hybrid DFT (HSE06) predicts that orthorhombic Sb2OS2 in Pnma, No. 62 has a calculated bandgap of 2.1 eV.

DD-r²SCANH with spin-orbit coupling predicts that rhombohedral TlB2F7 in R-3m, No. 166 has a calculated bandgap of 10.1 eV.

hybrid DFT (HSE06) gives fergusonite CeNbO4 a calculated bandgap of 2.8 eV. Measurements on it find a band gap of 3.25 eV (monoclinic fergusonite, powder, 300 K, diffuse reflectance).

hybrid DFT (HSE06) predicts that CsNaAg2Te2 in P-3m1 has a calculated bandgap of 1.5 eV.

hybrid DFT (HSE06) gives tetragonal CsSr2Cl5 in I-4m2, No. 119 a calculated bandgap of 4.8 eV.

r²SCAN+U predicts that K2MnPdCl6 in I4/m has a calculated bandgap of 1.0 eV.

DD-r²SCANH with spin-orbit coupling gives tetragonal ZnGa2Te4 in I-42m, No. 121 a calculated bandgap of 1.1 eV. Experimentally, ZnGa2Te4 (defect chalcopyrite, I-4) has a band gap of 1.35 eV (298 K, structure uncertain).

hybrid DFT (HSE06) gives tetragonal NaAuO in I4/mmm, No. 139 a calculated bandgap of 2.1 eV.